compound, space group, case, functional, remark, result, measured
Sc₄In₂AlN₇, R3m, -, HSE06 hybrid DFT, -, calculated maximum gap around the Fermi energy 2.115 eV; calculated energy gap between occupied and unoccupied states 2.115 eV, -
ScV4N5, P4/mmm, -, MACE-MPA-0 (machine-learned potential), -, mean atomic volume 15.3 A^3/atom, -
2H-AuAlO₂, -, "(112̄0) face, 7.3 Å film", AM05, -, IP 4.92 eV, -
SnSi₅Ge₆, Pmm2, "neutral silicon vacancy (V_Si) (site 1 of 3), 24-atom cell", DFT (PBEsol), -, average displacement of first-nearest-neighbor atoms away from the defect site -0.346 Å; maximum host-atom displacement Δr_max 0.754 Å, -
face-centered cubic platinum, -, "(001) face, 3.9 Å film", r2SCAN meta-GGA, -, DOS near EF (about ±0.2 eV) 1.807 states/eV per atom, -
ordered In₀.₆Ga₀.₄P₀.₄As₀.₆, R3m, "(112̄0) face, 4.2 Å film", DFT (PBE), -, electron affinity (EA) 3.63 eV, -
SnSi₂Ge₃, P3m1, "neutral tin interstitial (Snᵢ), 24-atom cell", r2SCAN meta-GGA, -, DOS near EF (about ±0.4 eV) 0.243 states/eV per atom, -
FeB (iron monoboride), Cmcm, "chromium at the iron position (Cr_Fe), 25% Cr", DFT (PBEsol), -, "a-axis length 2.851 Å; lattice constant b 7.540 Å; unit-cell parameter c 2.941 Å; ⟨dNN⟩ (dopant site, 7-fold coordination) 2.141 Å; per-atom volume change ΔV/V0 1.973 %", -
Hf4TaS6Te4, P-3m1, "Cl substituting for Te (site 2 of 2), 1 in 16", rev-vdW-DF2, doubtful: it includes the strain energy of another functional's geometry, ΔE_sub -1.44 eV, -
HfTiO4, P21212, "Bi substituting for Ti, 1 in 4", DFT (PBE), doubtful, net μ_spin per cell 0.161 μ_B; maximum spin magnetic moment on a single atom 0.028 μ_B, -
WMo₂Si₆, C222, "(001) face, 6.6 Å film", DFT (PBE), doubtful: it includes the strain energy of another functional's geometry, γ_surf 2.01 J/m2, -
InAlAsP, Cm, -, PBEsol+D3(BJ), -, calculated electronic band gap 1.03 eV, -
rhombohedral bismuth iodide, -, "two-dimensional (2D) nanosheet, 1 layer", revTPSS, -, calculated Eg^dir 2.879 eV, "bulk BiI3 (R-3): smallest direct gap = 1.96 eV (single crystal, spectroscopic ellipsometry)"
RuCoNi₂Si₈, P4/mmm, "neutral cobalt interstitial (Coᵢ), 24-atom cell", DFT (PBE), -, maximum host-atom displacement Δr_max 0.092 Å, -
rock-salt rubidium bromide, -, -, PET-MAD-S 1.6 (machine-learned potential), -, formation energy -2.10 eV per atom, "formation enthalpy = -389.2 kJ/mol, or -2.017 eV/atom (298 K, thermochemical table)"
ordered Ga₀.₂₅In₀.₇₅N, P3m1, "carbon at the nitrogen position (C_N) (site 3 of 4), 6.25% C", DFT (PBEsol), -, calculated energy gap between occupied and unoccupied states 0.000 eV, -
MnP-type nickel germanide, -, "(100) face, 8.1 Å film", DFT (PBE), -, mean NN distance 2.381 Å; film thickness measured between the outermost atomic centers 7.337 Å; minimum atomic pair distance r_min 2.339 Å, -
Ta₃Ga₂, P4/mbm, -, r2SCAN meta-GGA, -, DOS near EF (about ±0.4 eV) 0.317 states/eV per atom, -
VRuSi, F4̄3m, "(110) face, 8.0 Å film", DFT (PBEsol), -, calculated electronic band gap 0.00 eV, -
ordered Sr₀.₅Ca₀.₅Al₂Si₂, P2/m, "indium at the aluminum position (In_Al) (site 2 of 2), 12.5% In", DFT (PBE), -, DOS near EF (about ±0.4 eV) 0.137 states/eV per atom, -
InGa2AlO6, Cm, -, DFT (PBEsol), -, density 5.586 g cm⁻³; mean NN distance 1.858 Å; a-axis length 12.53 Å; lattice constant b 3.110 Å; unit-cell parameter c 5.904 Å; lattice parameter β (conventional cell) 102.9 degrees, -
Ge2STe, Cm, "neutral Ge vacancy (site 2 of 2), under -2% of biaxial strain in the (100) plane ({0001} on the underlying hexagonal axes), 36-atom cell, from the pure elements", r2SCAN meta-GGA, doubtful: it includes the strain energy of another functional's geometry, defect formation enthalpy ΔHf 0.12 eV, -
Zn₂PBr, P2, -, SevenNet-l3i5 (machine-learned potential), -, mean atomic volume 22.5 A^3/atom, -
Li3GaAl2O6, C2/m, "(100) surface, 8.7 Å film", SevenNet-0 (machine-learned potential), -, γ_surf 1.79 J/m2, -